At the DFT-PBEsol level, K4CaSnSe2Te2 in Pm shows a lowest zone-center optical phonon frequency (negative if imaginary) of 19.00 1/cm, an ε∞ (isotropic average) of 4.839 and a mean long-wavelength refractive index of 2.200. According to DFT (LDA), alpha-BaHfP2O8 (+1.5% uniaxial strain along [001], other dimensions held) has a calculated band gap Eg of 4.75 eV. At the PET-OMat-S+D3(BJ) (machine-learned potential) level, sulfuryl chloride in Fdd2, no. 43 (at 4 GPa) shows a volume per atom of 17.5 Å^3/atom. At the DFT-HSE06 level, VTiSn2C4 in P3m1, no. 156 (on the lattice of HfTiSn2C4) shows a near-Fermi-level density of states (DOS, window half-width ≈ 0.2 eV) of 0.195 states/eV per atom. According to DFT-HSE06, Cs2ZnO2 in Ibam, no. 72 has a calculated lowest direct bandgap of 3.458 eV. According to DFT-r2SCAN, gallium niobate in F-43m, no. 216 (-0.75% uniaxial strain along [110]) has a volume per atom of 24.9 Å^3/atom. As measured, unstrained GaNbO4 (C2) has a volume of 12.59 Å³/atom (diffraction). At the r²SCAN+rVV10+SOC level, Pb3Bi2S6 in R-3m, no. 166 (remark: doubtful) shows a hole eff. mass (directional harmonic avg.) of 0.315 m0. According to AM05, YPt2Sn in Fm-3m, no. 225 has a volume per atom of 18.9 Å^3/atom. According to DFT-r2SCAN, RbBiSeTe in R3m, no. 160 has an electron effective mass m* of 0.18 m0. At the DFT-PBEsol level, TaNbAg in P4/nmm, no. 129 shows a room-temperature resistivity of 19.9 uOhm cm. According to DFT-HSE06, BaZrP2 in R-3m (remark: doubtful: it includes the strain energy of another functional's geometry) has a ΔHf of -1.29 eV atom⁻¹. According to DFT-HSE06, Mg2SiO4 in Fd-3m (-3.6% biaxial strain in the (001) plane) has a calculated band gap Eg of 7.40 eV. When unstrained Mg2SiO4 (forsterite, Pnma) is measured, the band gap is 7.8 eV. At the PET-OMat-S (machine-learned potential) level, PdNi2Ge4 in R-3m, no. 166 (+4.5% biaxial strain in the (0001) plane) (remark: without LO-TO splitting) shows a highest-frequency Γ mode without LO–TO splitting of 247 1/cm. At the DFT-r2SCAN level, Pt2CuAl in P4/mbm, no. 127 (on the lattice of Pt2PdAl) shows a near-Fermi-level density of states (DOS, window half-width ≈ 0.4 eV) of 0.364 states/eV per atom. According to r²SCAN+rVV10, Hf2PtSe3STe2 in Cm, no. 8 (+3% biaxial strain in the (001) plane) has a calculated lowest direct bandgap of 0.824 eV. According to PET-OMat-S (machine-learned potential), RbKMg2As2 in P4mm, no. 99 has a G_VRH of 16.02 GPa, an E_VRH of 39.12 GPa, an elastic constant C11 of 59.34 GPa, an elastic constant C12 of 9.11 GPa, an elastic constant C13 of 13.19 GPa and an elastic constant C33 of 29.59 GPa. At the HSE06+D3(BJ) level, Pd3TeS3Se2 in P3m1 shows a ΔHf of -0.34 eV atom⁻¹. According to DFT (LDA), HfRh2Al in Fm-3m, no. 225 (remark: without LO-TO splitting) has a highest-frequency Γ mode without LO–TO splitting of 271 1/cm. At the PET-OMat-S (machine-learned potential) level, V2Pd in Fd-3m shows a Debye temperature ΘD from the average sound velocity of 402.8 K. At the r²SCAN+D3(BJ)-ATM level, vanadium(II) chloride in C2/m, no. 12 (+3% shear strain between [010] and [001]) shows a max. atomic spin moment ms of 2.565 Bohr magnetons, an E_strained − E_unstrained of 0.415 meV atom⁻¹ and a shear stress τ of 0.207 GPa. According to r²SCAN+SOC, HfPdAuIn in Imm2, no. 44 has a calculated band gap Eg of 0.00 eV. According to optB86b-vdW, zinc-blende cadmium selenide in F-43m, no. 216 (-1.5% uniaxial strain along [110]) has an E_strained − E_unstrained of 0.816 meV atom⁻¹ and a uniaxial stress (+ tensile, − compressive) of -0.596 GPa. According to RS-DDH, Ge2CN4 in Aea2, no. 41 has a calculated lowest direct bandgap of 6.256 eV. At the DFT-PBEsol level, Li2NaAuO in P4/mmm, no. 123 (remark: doubtful) shows an ε(0) of 17.0. At the DFT-PBEsol level, CoAu5 in Cmmm (remark: not the ground state) shows a lowest zone-center optical phonon frequency (negative if imaginary) of 67.78 1/cm. At the DFT (LDA) level, PtPdNi2Si2 in P3m1, no. 156 shows a calculated band gap Eg of 0.00 eV. According to r²SCAN+D3(BJ), PdPtS4Cl4 in P-1, no. 2 has a mass density of 4.582 g/cm3, an average distance from each atom to its closest neighbor of 2.217 Å, a unit-cell edge length a of 5.642 Å, a unit cell dimension b of 5.642 Å, a length of lattice vector c of 6.934 Å and a mean Pt–neighbor distance (6 nearest neighbors) of 2.374 Å. At the PET-OMat-S (machine-learned potential) level, AgCuTlInS4 in I-4, no. 82 shows an elastic constant C44 of 26.63 GPa, an isotropic Poisson ratio (VRH) of 0.347, a longitudinal sound velocity vl (polycrystalline) of 3.834 km/s, a speed of sound (shear waves, polycrystal) of 1.858 km/s and a Debye temperature ΘD from the average sound velocity of 215.5 K. At the DFT-PBEsol level, half-Heusler TaPtGa (remark: doubtful) shows an ε(0) of 25.8. According to DFT-PBEsol, KInO2 in P63/mmc (+1% biaxial strain in the (11-20) plane) (remark: without LO-TO splitting) has a highest-frequency Γ mode without LO–TO splitting of 489 1/cm. At the DFT-HSE06 level, Cd2Hg2ZnS5 in R3m, no. 160 (+0.75% biaxial strain in the (0001) plane) shows a unit-cell edge length a of 4.134 Å, a length of lattice vector c of 50.22 Å, a mass density of 5.709 g/cm3, an average distance from each atom to its closest neighbor of 2.498 Å, a smallest first-neighbour distance of sulfur of 2.343 Å and a largest S–ligand distance in the first coordination shell of 2.553 Å. At the rigid-ion Morse (force field) level, Zr3GeO8 in I-42m, no. 121 (+1% biaxial strain in the (110) plane) shows an E_strained − E_unstrained of 2.183 meV atom⁻¹ and a mean in-plane normal stress in the tension-positive convention of 3.061 GPa.